Calculated properties

Rb2Li2ZrS4 [C222, no. 21] by DFT (PBEsol) (remark: without LO-TO splitting) → ω_max(Γ) 466 1/cm
MgCdZn4O6 [P3, no. 143], ε_biax = +3% in the (0001) plane, all other strains zero by GW (G0W0 from r²SCAN) → theoretical E_gap 2.4 eV
MgYRh2Ga2 [P-3m1, no. 164] by HSE06 hybrid DFT → theoretical E_gap 0.0 eV
USbTe [I4/mmm] by PET-OMat-S (machine-learned potential) → elastic tensor component C44 31.32 GPa, Poisson's ratio νH in the Hill approximation 0.289, polycrystalline longitudinal sound velocity 3.208 km s⁻¹, polycrystalline transverse sound velocity 1.748 km s⁻¹, θD from the mean sound velocity 190.8 K
Sc2PtAl4Pb2 [I4/mmm, no. 139] by SevenNet-0 (machine-learned potential) → lowest zone-centre optic mode frequency (negative when imaginary) 30.15 1/cm
Bi2S3 [P31c], +1.6% biaxial strain in the (0001) plane, other dimensions held by DFT (PBEsol) → harmonic mean of the directional hole effective masses 0.521 m₀, E_strain 2.367 meV/atom, average in-plane stress (tensile positive) 0.993 GPa
rock-salt YN [Fm-3m], -1.5% biaxial strain in the (111) plane, other dimensions held by HSE06 hybrid DFT → average nearest-neighbor distance 2.416 angstrom, min. Y–1NN distance 2.416 angstrom, longest Y–neighbour distance in the first coordination sphere 2.416 angstrom
TaMo3 [Immm, no. 71], -2% axial strain in the [001] direction by optB88-vdW → near-Fermi-level density of states (DOS, window half-width ≈ 0.2 eV) 0.492 states/eV per atom, average Fermi velocity 7.504 10⁵ m/s
CoNi3GeSi3 [R3], -1.5% biaxial strain in the (0001) plane by r2SCAN meta-GGA → atomic volume 11 A^3/atom
Ti3NbCu2 [P4/mmm, no. 123], under biaxial strain of -1.2% in the (100) plane by r2SCAN meta-GGA → near-Fermi-level density of states (DOS, window half-width ≈ 0.2 eV) 1.380 states/eV per atom
Ca2MgAu2 [Immm, no. 71] by DFT (PBEsol) → bulk modulus B0 55 GPa
Ba2CoZnO2S2 [P3m1] by PBEsol+SOC → max. atomic spin moment ms 2.339 μB, largest magnitude of the atomic orbital moment μL 0.169 μB
Al7As3Sb4 [R3m, no. 160] by r2SCAN meta-GGA → harmonic mean of the directional hole effective masses 0.285 m₀
TaNb5As6 [Amm2, no. 38] by PET-OMat-S (machine-learned potential) → Voigt–Reuss–Hill shear modulus 93.86 GPa, E_Hill 235.7 GPa, Poisson's ratio νH in the Hill approximation 0.256, polycrystalline longitudinal sound velocity 5.794 km s⁻¹, polycrystalline transverse sound velocity 3.320 km s⁻¹, θD from the mean sound velocity 420.6 K
Lu4Si3GeO14 [R-3m, no. 166] by HSE06 hybrid DFT → atomic volume 10 A^3/atom
NaMnO2 [P2/c, no. 13] by DFT (PBEsol) → min. Mn–1NN distance 1.904 angstrom, longest Mn–neighbour distance in the first coordination sphere 1.920 angstrom
MnCo3Ga2 [P-3m1], +1.2% uniaxial strain along [1-100] by r2SCAN meta-GGA → net magnetization 0.8 μB per atom
full-Heusler MnCo2Al, under biaxial strain of +1.5% in the (001) plane by TASK → net magnetization 1.3 μB per atom [observed: unstrained MnCo2Al (Fm-3m): saturation moment per atom 1 μB]
ordered Sn0.6Si0.4 [R-3m, no. 166], under biaxial strain of -1% in the (0001) plane by vdW-DF-C09 → theoretical E_gap 0.0 eV
Tl5HF4 [C2/m, no. 12], same cell size and shape as Cs5HF4 by DFT (PBEsol) → harmonic mean of the directional hole effective masses 0.822 m₀
TiHf2VO8 [C222, no. 21], ε_biax = +2% in the (100) plane, all other strains zero by r2SCAN meta-GGA → net magnetization 0.1 μB per atom
C11H15CuCl2N2O2 [P1], at 4 GPa by DFT-LDA (remark: doubtful) → conduction-band effective mass 3.10 m₀
Bi2Te3-type In2Te3, under 2 GPa by DFT-LDA → atomic volume 28 A^3/atom [observed: In2Te3 (F-43m) at ambient pressure: volume 35.18 Å³/atom (diffraction)]
Ga2ScB2N5 [R3m] by PET-MAD-S 1.6 (machine-learned potential) → formation enthalpy -0.7 eV per atom